First-principles data

tetragonal BaScAu$_{2}$ [P4/mmm]
functional: DFT-HSE06
calculated electronic band gap: 0.0 eV

hexagonal CsCuS [P6$_{3}$/mmc]
functional: DFT-r2SCAN
enthalpy of formation: -0.8 eV atom⁻¹

cubic Ta$_{3}$Pt [Pm$\bar{3}$n]
functional: DFT (LDA)
near-Fermi-level density of states (DOS, window half-width ≈ 0.4 eV): 0.979 states/eV per atom

wurtz-stannite Cu$_{2}$CdSiS$_{4}$, under uniaxial strain of -0.75% in the [010] direction
functional: DFT-PBEsol
cell volume per atom: 19 Å³ per atom
lab value: unstrained Cu2CdSiS4 (Pmn21): volume 19.24 Å³/atom (diffraction)

TiNbMoAl [P4mm], +3.6% shear strain between [001] and [110]
functional: DFT-HSE06
remark: without LO-TO splitting
highest optical phonon frequency at Γ: 324 1/cm

orthorhombic YNiB$_{2}$ [Amm2], under uniaxial strain of +2.25% in the [100] direction
functional: SCAN+rVV10
near-Fermi-level density of states (DOS, window half-width ≈ 0.2 eV): 0.548 states/eV per atom
average Fermi velocity: 2.883 10⁵ m/s
total energy per atom referenced to zero strain: 3.766 meV/atom
uniaxial tensile stress (negative in compression): 3.749 GPa

cubic SnCuGe [F$\bar{4}$3m]
functional: DFT-r2SCAN
remark: doubtful
near-Fermi-level density of states (DOS, window half-width ≈ 0.2 eV): 0.456 states/eV per atom
average Fermi velocity: 10.52 10⁵ m/s

thiogallate-type cadmium aluminum selenide, with the lattice vectors of MgAl$_{2}$Se$_{4}$
functional: DFT-HSE06
frequency of the lowest Γ-point optical mode (negative values denote imaginary frequencies): 67.06 1/cm

monoclinic Sb$_{3}$AlNAs$_{3}$ [Cm], with the lattice vectors of In$_{3}$AlNAs$_{3}$
functional: DFT-r2SCAN
near-Fermi-level density of states (DOS, window half-width ≈ 0.2 eV): 0.363 states/eV per atom

monoclinic In$_{2}$B$_{2}$As$_{3}$Sb [Cm]
functional: PET-OMAD-S (machine-learned potential)
enthalpy of formation: 0.2 eV atom⁻¹

monoclinic Ag$_{2}$Zn$_{2}$TeO$_{6}$ [C2/m]
functional: DFT-PBEsol
remark: doubtful
static relative permittivity: 9

trigonal Ba$_{3}$Ag$_{2}$Cd$_{2}$As$_{4}$ [P$\bar{3}$m1]
functional: DFT-r2SCAN
remark: without LO-TO splitting
highest optical phonon frequency at Γ: 167 1/cm